Simulation summary

GGA-PBEsol gives Na2O in Fm-3m a Hill-averaged shear modulus G$_{H}$ of 31.84 GPa, an E$_{VRH}$ of 78.42 GPa, a stiffness matrix element C11 of 107.4 GPa, a stiffness matrix element C12 of 19.30 GPa and a stiffness matrix element C44 of 25.57 GPa.

PET-OMAD-S (machine-learned potential) gives Heusler ScPd2In in Fm-3m a Hill-averaged shear modulus G$_{H}$ of 37.77 GPa, an E$_{VRH}$ of 103.0 GPa, a stiffness matrix element C11 of 147.7 GPa, a stiffness matrix element C12 of 114.2 GPa, a stiffness matrix element C44 of 64.60 GPa and a polycrystalline Poisson's ratio ν (Hill average) of 0.363.

DFT-LDA predicts that PbCdSe2 in R-3m has a Hill-averaged shear modulus G$_{H}$ of 28.49 GPa, an E$_{VRH}$ of 74.90 GPa, a stiffness matrix element C11 of 104.8 GPa, a stiffness matrix element C12 of 47.66 GPa and a stiffness matrix element C13 of 51.95 GPa.

PET-OMAD-S (machine-learned potential) predicts that cubic K$_{4}$BrCl$_{3}$ in No. 221 has a Hill-averaged shear modulus G$_{H}$ of 9.26 GPa, an E$_{VRH}$ of 23.58 GPa, a maximum phonon frequency at Γ (simulation cell) of 150.5 cm⁻¹, a mixing energy relative to KCl and KBr in the Fm-3m structure of 6.968 meV per atom, a polycrystalline Poisson's ratio ν (Hill average) of 0.273 and a longitudinal wave velocity of the polycrystalline aggregate of 3.635 km/s.

GGA-PBE gives zinc-blende ZnSe (at 2 GPa) a Hill-averaged shear modulus G$_{H}$ of 27.24 GPa, an E$_{VRH}$ of 71.74 GPa, a stiffness matrix element C11 of 87.68 GPa, a stiffness matrix element C12 of 54.10 GPa and a stiffness matrix element C44 of 37.68 GPa. When ZnSe (F-43m) at ambient pressure is measured, the shear modulus is 29 GPa (polycrystal, 298 K), the Young's modulus is 75.4 GPa (polycrystal, ultrasonic pulse-echo overlap) and the C44 is 40.6 GPa (295 K, ultrasonic pulse echo). When ZnSe (cubic ZnS structure, F-43m) at ambient pressure is measured, the C11 is 81 GPa. When ZnSe (cubic, F-43m) at ambient pressure is measured, the C12 is 50.2 GPa (single crystal, 298 K).

PET-OMAD-S (machine-learned potential) gives tetragonal TiTaNb$_{2}$C$_{4}$ in No. 119 a Hill-averaged shear modulus G$_{H}$ of 154.7 GPa, an E$_{VRH}$ of 390.6 GPa, a stiffness matrix element C11 of 578.5 GPa, a stiffness matrix element C12 of 124.5 GPa, a stiffness matrix element C13 of 121.2 GPa and a stiffness matrix element C33 of 575.1 GPa.

MACE-MPA-0 (machine-learned potential) gives hexagonal ScAuSn in No. 194 a Hill-averaged shear modulus G$_{H}$ of 41.88 GPa, an E$_{VRH}$ of 109.9 GPa, a stiffness matrix element C11 of 167.9 GPa, a stiffness matrix element C12 of 98.57 GPa, a stiffness matrix element C13 of 58.72 GPa and a stiffness matrix element C33 of 130.9 GPa.

PET-OMAD-S (machine-learned potential) predicts that fcc Pb has a Hill-averaged shear modulus G$_{H}$ of 8.08 GPa, an E$_{VRH}$ of 22.66 GPa, a stiffness matrix element C11 of 44.44 GPa, a stiffness matrix element C12 of 36.13 GPa, a stiffness matrix element C44 of 12.57 GPa and a polycrystalline Poisson's ratio ν (Hill average) of 0.403. When it is measured, the shear modulus is 5.5 GPa (fcc), the Young's modulus is 16 GPa (thin rod), the C11 is 46.6 GPa (fcc, 298 K), the C12 is 42.31 GPa (fcc, single crystal, 296 K, adiabatic), the C44 is 14.4 GPa (single crystal, 293 K, ultrasonic) and the Poisson's ratio is 0.44 (cast).

GGA-PBEsol gives rhombohedral GeTe (at 1 GPa) a Hill-averaged shear modulus G$_{H}$ of 36.73 GPa, an E$_{VRH}$ of 88.42 GPa, a stiffness matrix element C11 of 114.0 GPa, a stiffness matrix element C12 of 21.16 GPa and a stiffness matrix element C13 of 30.60 GPa. Measurements on GeTe (R3m) at ambient pressure find a shear modulus of 20 GPa (resonant ultrasound spectroscopy at room temperature) and a Young's modulus of 50.9 GPa (resonant ultrasound spectroscopy at room temperature).

PET-MAD-S 1.6 (machine-learned potential) predicts that NbMo2Pt in P42/mmc has a Hill-averaged shear modulus G$_{H}$ of 67.92 GPa, an E$_{VRH}$ of 183.7 GPa, a stiffness matrix element C11 of 367.8 GPa, a stiffness matrix element C12 of 121.6 GPa, a stiffness matrix element C13 of 134.1 GPa and a stiffness matrix element C33 of 347.4 GPa.

PBE+D3(BJ) predicts that 2H-SnS$_{2}$ in No. 164 ((0001) in-plane biaxial strain of +0.5%) has a Hill-averaged shear modulus G$_{H}$ of 22.93 GPa, an E$_{VRH}$ of 56.45 GPa, a stiffness matrix element C11 of 122.1 GPa, a stiffness matrix element C12 of 31.48 GPa and a stiffness matrix element C13 of 13.97 GPa.

GGA-PBEsol predicts that rhombohedral Ba$_{2}$AsCl in No. 166 has a Hill-averaged shear modulus G$_{H}$ of 16.23 GPa, an E$_{VRH}$ of 40.89 GPa, a stiffness matrix element C11 of 56.97 GPa, a stiffness matrix element C12 of 18.90 GPa and a stiffness matrix element C13 of 19.79 GPa.

GGA-PBEsol predicts that wurtzite HgS in No. 186 has a Hill-averaged shear modulus G$_{H}$ of 15.77 GPa, an E$_{VRH}$ of 43.47 GPa, an energy difference ΔE with respect to the zincblende phase of 2.75 meV per atom, a polycrystalline Poisson's ratio ν (Hill average) of 0.379, a longitudinal wave velocity of the polycrystalline aggregate of 3.266 km/s and an isotropic aggregate V$_{S}$ of 1.444 km/s. Experiment gives HgS (cinnabar, P3121) a longitudinal speed of sound of 2.4 km/s and a transverse speed of sound of 1.27 km/s.

GGA-PBEsol predicts that Ca3NSb in Pm-3m has a Hill-averaged shear modulus G$_{H}$ of 53.12 GPa, an E$_{VRH}$ of 124.1 GPa, a stiffness matrix element C11 of 135.0 GPa, a stiffness matrix element C12 of 26.00 GPa, a stiffness matrix element C44 of 52.20 GPa and a polycrystalline Poisson's ratio ν (Hill average) of 0.168.

GGA-PBEsol gives orthorhombic Na$_{2}$LiF$_{3}$ in No. 71 a Hill-averaged shear modulus G$_{H}$ of 33.90 GPa, an E$_{VRH}$ of 84.32 GPa, a maximum phonon frequency at Γ (simulation cell) of 371.0 cm⁻¹, a polycrystalline Poisson's ratio ν (Hill average) of 0.244, a longitudinal wave velocity of the polycrystalline aggregate of 6.016 km/s and an isotropic aggregate V$_{S}$ of 3.503 km/s.

GGA-PBEsol predicts that tetragonal InGa$_{3}$P$_{4}$ in No. 115 has a Hill-averaged shear modulus G$_{H}$ of 46.17 GPa, an E$_{VRH}$ of 116.1 GPa, a stiffness matrix element C11 of 149.5 GPa, a stiffness matrix element C12 of 29.83 GPa and a stiffness matrix element C13 of 58.56 GPa.

DFT-LDA gives cubic CsI in No. 225 a Hill-averaged shear modulus G$_{H}$ of 5.16 GPa, an E$_{VRH}$ of 13.73 GPa, a stiffness matrix element C11 of 34.68 GPa, a stiffness matrix element C12 of 2.85 GPa and a stiffness matrix element C44 of 1.84 GPa. In the lab, CsI (CsCl type, Pm-3m) shows a shear modulus of 7.3 GPa. In the lab, CsI (cubic, Pm-3m) shows a Young's modulus of 18 GPa (polycrystal, 293 K).

PET-OMAD-S (machine-learned potential) predicts that cubic ScCd in No. 221 (in the unit cell of AgCd) has a Hill-averaged shear modulus G$_{H}$ of 41.76 GPa, an E$_{VRH}$ of 113.2 GPa, a stiffness matrix element C11 of 148.0 GPa, a stiffness matrix element C12 of 122.4 GPa, a stiffness matrix element C44 of 87.03 GPa and a polycrystalline Poisson's ratio ν (Hill average) of 0.356.

rev-vdW-DF2 predicts that monoclinic AlBN$_{2}$ in No. 6 (+3.6% shear, axes [010] and [100]) has a Hill-averaged shear modulus G$_{H}$ of 76.98 GPa, an E$_{VRH}$ of 194.5 GPa, an E$_{strain}$ of 1.152 meV per atom, a τ of 1.072 GPa and a polycrystalline Poisson's ratio ν (Hill average) of 0.264.

GGA-PBEsol gives trigonal ScInN$_{2}$ in No. 156 a Hill-averaged shear modulus G$_{H}$ of 47.18 GPa, an E$_{VRH}$ of 127.2 GPa, a stiffness matrix element C11 of 225.0 GPa, a stiffness matrix element C12 of 124.4 GPa and a stiffness matrix element C13 of 106.5 GPa.

GGA-PBEsol predicts that monoclinic CaCN$_{2}$ in No. 12 has a Hill-averaged shear modulus G$_{H}$ of 19.26 GPa, an E$_{VRH}$ of 53.20 GPa, a polycrystalline Poisson's ratio ν (Hill average) of 0.381, a longitudinal wave velocity of the polycrystalline aggregate of 6.569 km/s, an isotropic aggregate V$_{S}$ of 2.878 km/s and an elastic Debye temperature θ$_{D}$ of 398.6 K.

GGA-PBE gives cubic SnPb$_{3}$Te$_{4}$ in No. 221 a Hill-averaged shear modulus G$_{H}$ of 24.89 GPa, an E$_{VRH}$ of 61.89 GPa, a maximum phonon frequency at Γ (simulation cell) of 76.14 cm⁻¹, a mixing energy relative to PbTe and SnTe in the Fm-3m structure of 4.320 meV per atom, a polycrystalline Poisson's ratio ν (Hill average) of 0.244 and a longitudinal wave velocity of the polycrystalline aggregate of 3.133 km/s.

GGA-PBEsol gives CsCl-type CsBr in Pm-3m a Hill-averaged shear modulus G$_{H}$ of 9.54 GPa, an E$_{VRH}$ of 23.86 GPa, a stiffness matrix element C11 of 31.26 GPa, a stiffness matrix element C12 of 8.21 GPa and a stiffness matrix element C44 of 8.41 GPa. As measured, it has a shear modulus of 8.8 GPa, a Young's modulus of 22.2 GPa (polycrystal, 300 K, Hill average computed from single-crystal elastic constants), a C11 of 30 GPa (300 K), a C12 of 8.4 GPa (CsCl type, single crystal, 298 K) and a C44 of 7.47 GPa (single crystal, 300 K).

GGA-PBEsol predicts that rock-salt KF has a Hill-averaged shear modulus G$_{H}$ of 18.41 GPa, an E$_{VRH}$ of 46.84 GPa, a stiffness matrix element C11 of 72.69 GPa, a stiffness matrix element C12 of 15.09 GPa, a stiffness matrix element C44 of 13.53 GPa and a maximum phonon frequency at Γ (simulation cell) of 203.9 cm⁻¹. Measurements on it find a shear modulus of 16 GPa, a Young's modulus of 42.58 GPa (NaCl structure, polycrystal, 298 K, Voigt-Reuss-Hill average of single-crystal constants, from single-crystal elastic constants), a C11 of 65.8 GPa (rock salt, single crystal), a C12 of 14.6 GPa (single crystal, 300 K) and a C44 of 12.5 GPa (cubic, single crystal, 298 K).

GGA-PBEsol predicts that tetragonal GeO$_{2}$ has a Hill-averaged shear modulus G$_{H}$ of 131.3 GPa, an E$_{VRH}$ of 330.7 GPa, a stiffness matrix element C11 of 289.8 GPa, a stiffness matrix element C12 of 172.2 GPa and a stiffness matrix element C13 of 167.7 GPa. Experimentally, it has a shear modulus of 150 GPa (tetragonal, isotropic average), a Young's modulus of 378 GPa (tetragonal), a C11 of 337.2 GPa (single crystal, ultrasonics), a C12 of 188.2 GPa (rutile structure, 298 K) and a C13 of 187.4 GPa (single crystal, ultrasonics).

PET-OMat-S (machine-learned potential) gives tetragonal CoRuAl$_{2}$ in No. 123 (superlattice, 1/1 stacking) a Hill-averaged shear modulus G$_{H}$ of 102.0 GPa, an E$_{VRH}$ of 257.6 GPa, a polycrystalline Poisson's ratio ν (Hill average) of 0.262, a longitudinal wave velocity of the polycrystalline aggregate of 6.715 km/s, an isotropic aggregate V$_{S}$ of 3.813 km/s and an elastic Debye temperature θ$_{D}$ of 541.6 K.

GGA-PBEsol gives rock-salt LiCl a Hill-averaged shear modulus G$_{H}$ of 24.02 GPa, an E$_{VRH}$ of 58.77 GPa, a stiffness matrix element C11 of 64.42 GPa, a stiffness matrix element C12 of 20.91 GPa and a stiffness matrix element C44 of 25.66 GPa. In the lab, it shows a shear modulus of 19.23 GPa (rock salt, 295 K, Hill average of single-crystal constants, ultrasonic pulse), a Young's modulus of 47.97 GPa (NaCl structure, polycrystal, 298 K, Voigt-Reuss-Hill average of single-crystal constants, from single-crystal elastic constants), a C11 of 48.99 GPa (NaCl type, single crystal, 299 K), a C12 of 23.1 GPa (single crystal, 300 K) and a C44 of 24.6 GPa (single crystal, 300 K).

PET-OMAD-S (machine-learned potential) predicts that sulvanite Cu$_{3}$NbSe$_{4}$ in No. 215 has a Hill-averaged shear modulus G$_{H}$ of 22.09 GPa, an E$_{VRH}$ of 55.29 GPa, a stiffness matrix element C11 of 77.43 GPa, a stiffness matrix element C12 of 16.88 GPa, a stiffness matrix element C44 of 17.85 GPa and a polycrystalline Poisson's ratio ν (Hill average) of 0.251.

PET-OMAD-S (machine-learned potential) gives cubic Be$_{4}$Te$_{3}$S in No. 215 a Hill-averaged shear modulus G$_{H}$ of 41.70 GPa, an E$_{VRH}$ of 102.6 GPa, a maximum phonon frequency at Γ (simulation cell) of 558.5 cm⁻¹, a mixing energy relative to BeTe and BeS in the F-43m structure of 68.64 meV per atom, a polycrystalline Poisson's ratio ν (Hill average) of 0.230 and a longitudinal wave velocity of the polycrystalline aggregate of 5.037 km/s.

PET-MAD-S 1.6 (machine-learned potential) gives ZrNb3C4 in Pmmm a Hill-averaged shear modulus G$_{H}$ of 174.9 GPa, an E$_{VRH}$ of 431.5 GPa, a polycrystalline Poisson's ratio ν (Hill average) of 0.233, a longitudinal wave velocity of the polycrystalline aggregate of 8.222 km/s, an isotropic aggregate V$_{S}$ of 4.848 km/s and an elastic Debye temperature θ$_{D}$ of 705.4 K.

PET-OMAD-S (machine-learned potential) predicts that rosiaite-type PbSb$_{2}$O$_{6}$ has a Hill-averaged shear modulus G$_{H}$ of 42.57 GPa, an E$_{VRH}$ of 111.4 GPa, a stiffness matrix element C11 of 214.6 GPa, a stiffness matrix element C12 of 108.0 GPa, a stiffness matrix element C13 of 56.41 GPa and a stiffness matrix element C33 of 97.60 GPa.

PET-OMAD-S (machine-learned potential) predicts that B2 AuLu in No. 221 has a Hill-averaged shear modulus G$_{H}$ of 34.34 GPa, an E$_{VRH}$ of 92.06 GPa, a stiffness matrix element C11 of 138.5 GPa, a stiffness matrix element C12 of 75.14 GPa, a stiffness matrix element C44 of 36.23 GPa and a polycrystalline Poisson's ratio ν (Hill average) of 0.341.